Q: What does PET-OMat-S (machine-learned potential) give for AsGaIn<sub>5</sub>P<sub>5</sub> [P3m1] (+1% biaxial strain in the (11-20) plane) (remark: without LO-TO splitting)?
A: The highest phonon wavenumber at q = 0 (without LO–TO splitting) is 332 1/cm.

Task: estimate the GFN1-xTB (tight binding) result for AsB<sub>5</sub>N<sub>3</sub>P [Imm2].
Answer: bulk modulus B<sub>0</sub> 260 GPa

Task: estimate the DFT-PBEsol result for As<sub>5</sub>Ga<sub>6</sub>Sb [P-4m2] (remark: doubtful).
Answer: c-axis lattice thermal conductivity at 300 K 15.54 W m⁻¹ K⁻¹

Q: What does r2SCANh give for Al3N2P [P31m]?
A: The theoretical band gap is 2.42 eV.

Q: What does hybrid DFT (HSE06) give for Co<sub>2</sub>FeSn [P4/mmm]?
A: The lowest zone-centre optic mode frequency (negative when imaginary) is 137.2 1/cm.

Q: What does DFT-PBEsol give for Ga4AlN4Sb [R3m] (remark: without LO-TO splitting)?
A: The highest phonon wavenumber at q = 0 (without LO–TO splitting) is 697 1/cm.

Task: estimate the DFT-PBEsol result for AgLiPdY<sub>3</sub> [I4/mmm].
Answer: aggregate compressional wave velocity V<sub>P</sub> 4.174 km/s, transverse elastic wave velocity in the polycrystal 2.222 km/s and elastic-constant Debye temperature T<sub>D</sub> 262.0 K

Task: estimate the DFT (LDA) result for Al<sub>5</sub>Nb [P6<sub>3</sub>22].
Answer: electronic DOS in a window of about ±0.4 eV centered on the Fermi energy 0.581 states/eV per atom

Q: What does DSH give for SnGe2SiO8 [Immm]?
A: The theoretical lowest direct band-gap energy E<sub>dir</sub> is 5.596 eV.

Q: What does TM give for CuGeAsSe [R3m]?
A: The electronic DOS in a window of about ±0.2 eV centered on the Fermi energy is 0.148 states/eV per atom.

Q: What does hybrid DFT (HSE06) give for Co2In2Ge [P-3m1]?
A: The bulk modulus B<sub>0</sub> is 132 GPa.

Q: What does PET-MAD-S 1.6 (machine-learned potential) give for ordered Cs<sub>0.5</sub>K<sub>0.5</sub>HI<sub>2</sub> [I422]?
A: The elastic constant C<sub>44</sub> is 4.26 GPa, the ν<sub>VRH</sub> is 0.289, the aggregate compressional wave velocity V<sub>P</sub> is 2.099 km/s, the transverse elastic wave velocity in the polycrystal is 1.144 km/s and the elastic-constant Debye temperature T<sub>D</sub> is 112.2 K.

Task: estimate the DFT (r2SCAN) result for Au<sub>2</sub>InSb [R-3m] (+1.6% uniaxial strain along [1-100]) (remark: without LO-TO splitting).
Answer: highest phonon wavenumber at q = 0 (without LO–TO splitting) 119 1/cm

Task: estimate the OFR2 result for BaPt2As [I-42d].
Answer: theoretical band gap 0.00 eV

Task: estimate the SevenNet-0 (machine-learned potential) result for ordered Ga<sub>0.8</sub>Al<sub>0.2</sub>As<sub>0.2</sub>Sb<sub>0.8</sub> [R3m].
Answer: formation energy -0.18 eV per atom

Q: What does hybrid DFT (HSE06) give for EuPtSiSn<sub>2</sub> [I4mm]?
A: The transverse elastic wave velocity in the polycrystal is 2.129 km/s and the elastic-constant Debye temperature T<sub>D</sub> is 248.8 K.

Q: What does SevenNet-0 (machine-learned potential) give for TaVN2 [P31m]?
A: The lowest zone-centre optic mode frequency (negative when imaginary) is -58.29 1/cm.

Q: What does DFT (LDA) give for Ge2Sn4Se5Te [P3m1] (-1.5% biaxial strain in the (11-20) plane)?
A: The theoretical band gap is 0.20 eV.

Q: What does PET-OMAD-S (machine-learned potential) give for AsAuSn [P3m1]?
A: The atomic volume is 21.4 Å³/atom.

Task: estimate the rVV10 result for HfNI [P4/nmm] (on the lattice of ThNI).
Answer: lowest zone-centre optic mode frequency (negative when imaginary) -66.30 1/cm

Q: What does hybrid DFT (HSE06) give for 211 MAX phase AlCZr<sub>2</sub>?
A: The electronic DOS in a window of about ±0.2 eV centered on the Fermi energy is 0.246 states/eV per atom.

Task: estimate the DFT-PBEsol result for Ba2NiGe [R3m].
Answer: electronic DOS in a window of about ±0.2 eV centered on the Fermi energy 0.812 states/eV per atom, avg. Fermi velocity v<sub>F</sub> 2.706 10⁵ m/s, polycrystalline shear modulus in the Voigt-Reuss-Hill approximation 5.56 GPa, Hill Young's modulus E<sub>H</sub> 14.95 GPa, elastic constant C<sub>11</sub> 42.36 GPa and elastic constant C<sub>12</sub> 20.02 GPa

Task: estimate the r2SCAN+SOC result for MgNbPt2 [P4/mmm].
Answer: theoretical band gap 0.00 eV

Q: What does HISS give for Lu<sub>2</sub>O<sub>7</sub>Si<sub>2</sub> [C2/m]?
A: The theoretical band gap is 7.47 eV.
In the lab, it shows an optical gap of 7.15 eV (10 K, exciton peak in synchrotron VUV luminescence excitation).

Task: estimate the DFT (r2SCAN) result for Cu<sub>3</sub>In [I4/mmm].
Answer: electronic DOS in a window of about ±0.2 eV centered on the Fermi energy 0.267 states/eV per atom, avg. Fermi velocity v<sub>F</sub> 12.71 10⁵ m/s, direction-averaged Drude plasma frequency 9.176 eV, basal-plane Drude plasma energy ħω_p 9.174 eV, intraband plasma frequency ω<sub>p</sub> (E ∥ c) 9.181 eV and direction-averaged ρλ 7.559 10⁻¹⁶ Ω m²

Q: What does PET-OMat-S (machine-learned potential) give for Ni2GeO4 [Fd-3m] (+1% biaxial strain in the (001) plane) (remark: without LO-TO splitting)?
A: The highest phonon wavenumber at q = 0 (without LO–TO splitting) is 696 1/cm.

Q: What does DFT (LDA) give for PtScSn [F-43m]?
A: The formation energy is -1.06 eV per atom.

Task: estimate the PET-OMat-S (machine-learned potential) result for Au<sub>4</sub>La [I4/mmm].
Answer: bulk modulus B<sub>0</sub> 95 GPa

Task: estimate the r2SCAN+rVV10+SOC result for Ge<sub>2</sub>LaNi<sub>2</sub> [I4/mmm].
Answer: electronic DOS in a window of about ±0.2 eV centered on the Fermi energy 0.772 states/eV per atom

Task: estimate the hybrid DFT (HSE06) result for Ge<sub>2</sub>O<sub>8</sub>SnTi [Imm2].
Answer: theoretical band gap 3.49 eV

Task: estimate the DFT (r2SCAN) result for ordered Mg<sub>0.4</sub>Cd<sub>0.6</sub>S [Imm2] (-1% biaxial strain in the (100) plane).
Answer: theoretical lowest direct band-gap energy E<sub>dir</sub> 2.290 eV

Task: estimate the vdW-DF3-opt2 result for CsIn4Br5 [I4/m].
Answer: hole eff. mass (directional harmonic avg.) 0.631 m0